SrRuFeO6 in P-31c / r²SCAN / volume per atom 13 A^3/atom
Rb₄KH₅ in R-3m, rhombohedral / r²SCAN / volume per atom 26 A^3/atom
Co₄Pt₅Cu in P4/mmm, tetragonal, under biaxial strain of +2% in the (001) plane / r²SCAN / volume per atom 14 A^3/atom
Pb2CaB6O12 in R-3, -2.25% biaxial strain in the (0001) plane / r2SCAN+rVV10 / volume per atom 11 A^3/atom
GeSc4Se7 in P-3m1 / r2SCAN+rVV10 / volume per atom 24 A^3/atom
Cs₃YF₆ in Fm-3m, cubic / PBEsol / volume per atom 24 A^3/atom; vs expt.: Cs3YF6 (I4/mmm): volume 23.21 Å³/atom (diffraction)
Al₃As₂Sb in Immm, orthorhombic / PBEsol / volume per atom 20 A^3/atom
CCl₃F₃Si in C2/m, monoclinic, +0.8% [100] uniaxial strain / SevenNet-l3i5+D3(BJ) (machine-learned potential) / volume per atom 22 A^3/atom; vs expt.: unstrained CCl3F3Si (C2/m): volume 21.24 Å³/atom (diffraction)
TiAgBr6 in P-1 / PBEsol / volume per atom 30 A^3/atom
InAuSb in F-43m / SevenNet-0 (machine-learned potential) / volume per atom 26 A^3/atom
Hf₄InGa in Cmmm, orthorhombic, -1.2% [010] uniaxial strain / PBEsol / volume per atom 20 A^3/atom
Co₃Zn₂Pb in P-3m1, trigonal / PET-OMat-S (machine-learned potential) / volume per atom 14 A^3/atom
In₇GaSe₄S₄ in P3m1, trigonal, pressurized to 2 GPa / HSE06+D3 / volume per atom 26 A^3/atom
MgZrSi₂O₇ in C2, monoclinic / HSE06 / volume per atom 11 A^3/atom
Al₂SeSCl₂ in Pm, monoclinic, +2.4% [010] uniaxial strain / PET-OMAD-S+D3(BJ) (machine-learned potential) / volume per atom 24 A^3/atom
B₄P₃As in R3m, rhombohedral / PET-OMat-S+D3(BJ) (machine-learned potential) / volume per atom 12 A^3/atom
PtSbS in P213, at 6 GPa / LDA / volume per atom 18 A^3/atom
SnZnO₂ in P2₁/m, monoclinic, pressurized to 15 GPa / r2SCAN+D3(BJ) / volume per atom 12 A^3/atom
Ta3WSi2C6 in P3m1 / PBEsol / volume per atom 13 A^3/atom
MgPd₂Ag in P4/mmm, tetragonal / MACE-MPA-0 (machine-learned potential) / volume per atom 16 A^3/atom
PdAuAl2 in P-3m1 / TM / volume per atom 17 A^3/atom
Pt3Cu4 in R3m, -1% biaxial strain in the (0001) plane / PET-OMat-S (machine-learned potential) / volume per atom 14 A^3/atom
Pb₃P₂Se₆ in P-3, trigonal, +1% [1-100] uniaxial strain / SevenNet-l3i5 (machine-learned potential) / volume per atom 30 A^3/atom
Ta2Zn in Fmmm / MACE-MPA-0 (machine-learned potential) / volume per atom 17 A^3/atom
Ca₂MnO₄ in I4/mmm, tetragonal / r²SCAN (remark: not the ground state) / volume per atom 12 A^3/atom
C₅H₈Cl₈Ta₂O₅ in P2₁/c, monoclinic / PET-OMat-S+D3(BJ) (machine-learned potential) / volume per atom 16 A^3/atom
FeNi₃Cu₄ in I4/mmm, tetragonal, pressurized to 15 GPa / PBEsol / volume per atom 10 A^3/atom
UCo2Ni2In in C2221 / r²SCAN / volume per atom 14 A^3/atom
HfRe₂S₃Se₂Te in Cm, monoclinic, under biaxial strain of -0.8% in the (001) plane / rev-vdW-DF2 / volume per atom 20 A^3/atom
Ag₂GeSSe₂ in Cmc2₁, orthorhombic / r²SCAN / volume per atom 24 A^3/atom
Pd₇Al in P-1, triclinic / r²SCAN / volume per atom 15 A^3/atom
CoIrPt₄Al₈ in C2/m, monoclinic, under biaxial strain of -0.8% in the (010) plane / PBEsol / volume per atom 15 A^3/atom